DFT results

formula  space group  system  theory  remark  result  measured
Heusler LiAg2Sn  -  Cd on the Ag site (Cd(Ag)), doped with 12.5% cadmium  DFT (PBE)  doubtful: the k-mesh, or the interpolation on it, may be too coarse  N(E) within ~0.4 eV of E_F 0.215 states/eV per atom  -
HfZrAs2  P-6m2  Sb substituting for As (next to 6 Zr), 1 in 16  MACE-MPA-0 (machine-learned potential)  -  substitution energy 0.86 eV  -
ZrO2 (zirconia)  P42/nmc  (100) face, 5.4 Å thick film  DFT (PBE)  -  calculated minimum vertical band gap 2.627 eV  ZrO2 (tetragonal, P42/nmc): smallest direct gap 5.87 eV (film, nanostructure, 5 nm layers in Al2O3 nanolaminate, Al2O3 absorption subtracted, optical transmission and reflection)
AlV  P-6m2  (11-20) face, 6.8 Å thick film  PET-OMAD-S (machine-learned potential)  -  surface energy per unit area 2.07 J/m^2  -
ZnSnN2 (zinc tin nitride)  P-6m2  (11-20) face, 5.5 Å thick film  DFT (PBE)  -  surface energy per unit area 0.90 J/m^2  -
FeW7Ni2  Amm2  -  DFT (PBEsol)  -  crystallographic density D_x 17.01 g/cc; average nearest-neighbor distance 2.584 Å; unit cell dimension a 3.203 Å; b-axis length 4.253 Å; cell parameter along the c axis 20.93 Å; mean Fe–neighbor distance (8 nearest neighbors) 2.665 Å  -
Cu3Au-type PdAu3  -  (111) face, 4.7 Å thick film  DFT (PBE)  -  work function Φ 5.50 eV  -
In3Al3As5Sb  Cm  neutral As vacancy (next to 2 Al and 2 In), 36-atom cell  DFT (PBE)  doubtful  total spin magnetic moment of the cell 0.169 μB; maximum site-projected spin moment 0.017 μB  -
LiInS2 (lithium thioindate)  -  (11-20) thin film, ~8 Å thick, indexed on the ordered crystal's axes, outermost S replaced by Te  DFT (PBEsol)  -  calculated E_gap 1.90 eV  -
4H-gallium selenide  -  2D sheet, number of layers: 3  vdW-DF2  -  VBM depth below vacuum 5.44 eV  GaSe (P-6m2): ionisation energy 5.4 eV (ultraviolet photoemission in ultrahigh vacuum)
CsI3  Pnma  (001) surface, 10.5 Å film  DFT (r2SCAN)  -  surface energy per unit area 0.09 J/m^2  -
Mg8SiGe3  Pm-3m  -  DFT (r2SCAN)  -  effective mass of electrons 0.24 m0  -
Zn5S2Se2Te  Imm2  -  DFT (PBEsol)  without LO-TO splitting  highest optical phonon frequency at Γ 302 1/cm  -
chalcopyrite AgGaS2  I-42d  (110) surface, 6.1 Å film  PW91  -  VBM depth below vacuum 6.05 eV  -
MnP-type molybdenum monoarsenide  -  (100) face, 12.1 Å thick film  SevenNet-l3i5 (machine-learned potential)  -  surface energy per unit area 1.82 J/m^2  -
SiGe2N4  Imma  -  DFT (PBEsol)  -  crystallographic density D_x 5.806 g/cc; average nearest-neighbor distance 1.896 Å; unit cell dimension a 5.688 Å; b-axis length 5.716 Å; cell parameter along the c axis 8.070 Å; mean Si–neighbor distance (6 nearest neighbors) 1.908 Å  -
Fe6AlInC2  Fm-3m  -  DFT (PBE)  -  N(E) within ~0.4 eV of E_F 0.948 states/eV per atom; spin polarisation in the vicinity of the Fermi level -39.24 %; maximum site-projected spin moment 1.097 μB  -
Co2Ni4P3  Amm2  -  LAK  doubtful: it includes the strain energy of another functional's geometry  alloy formation enthalpy from the P-62m parent compounds Ni2P and Co2P 2.333 meV per atom  -
TaVN2  P-6  Sb on the Ta site (Sb(Ta)) (site 2 of 3), doped with 16.7% antimony  DFT (PBE)  -  N(E) within ~0.4 eV of E_F 0.261 states/eV per atom  -
CdZnTe2  I-42d  (110) face, 8.9 Å thick film  DFT (PBEsol)  -  electron affinity χ 3.62 eV  -
AlNbN2  R-3m  (11-20) face, 7.2 Å thick film  DFT (r2SCAN)  -  surface energy per unit area 2.95 J/m^2  -
stage-1 LiC6  -  (10-10) face, 11.2 Å thick film  DFT (PBE)  -  N(E) within ~0.2 eV of E_F 0.282 states/eV per atom  -
GaSnTe2  P4/mmm  (110) face, 15.2 Å thick film  DFT (r2SCAN)  -  work function Φ 4.69 eV  -
GeHf2O6  C222  N on the O site (N(O)) (next to 2 Hf), doped with 4.17% nitrogen  DFT (PBE)  -  calculated largest energy gap near the Fermi level 2.724 eV; calculated HOMO-LUMO gap 0.505 eV  -
Zr2Ir  I4/mcm  (101) face, 8.5 Å thick film  DFT (PBEsol)  -  N(E) within ~0.2 eV of E_F 1.078 states/eV per atom  -
HgGeBrCl5  -  2D sheet  DFT (PBEsol)  -  average nearest-neighbor distance 2.371 Å; distance between the outermost atomic planes 2.898 Å; unit cell dimension a 6.400 Å; b-axis length 6.454 Å; average Cl nearest-neighbor distance 2.307 Å; average Br nearest-neighbor distance 2.536 Å  -
GeSi2C2Sn  Cm  (010) face, 7.0 Å thick film  DFT (PBEsol)  -  VBM depth below vacuum 4.71 eV  -
Fe3Cu  Pm-3m  -  DFT (PBEsol)  -  crystallographic density D_x 8.829 g/cc; average nearest-neighbor distance 2.486 Å; unit cell dimension a 3.516 Å; mean Cu–neighbor distance (12 nearest neighbors) 2.486 Å; mean Fe–neighbor distance (12 nearest neighbors) 2.486 Å  -
ThTc2Si2  I4/mmm  neutral Tc vacancy, under +1.6% of biaxial strain in the (001) plane (on the ordered crystal's own axes), 25-atom cell, from the pure elements  DFT (PBEsol)  -  defect formation enthalpy ΔH_f 1.84 eV  -
Pd2Au3Sb2Si3  P2/m  -  RPBE  -  mean atomic volume 19.6 Å3/atom  -
Na3PN2O6  Imm2  (010) face, 5.2 Å thick film  HSE06@PBE  -  calculated E_gap 4.37 eV  -
ZrAgZnC2  I-4m2  (100) face, 4.1 Å thick film  r2SCAN+D3(BJ)-ATM  -  surface energy per unit area 1.08 J/m^2  -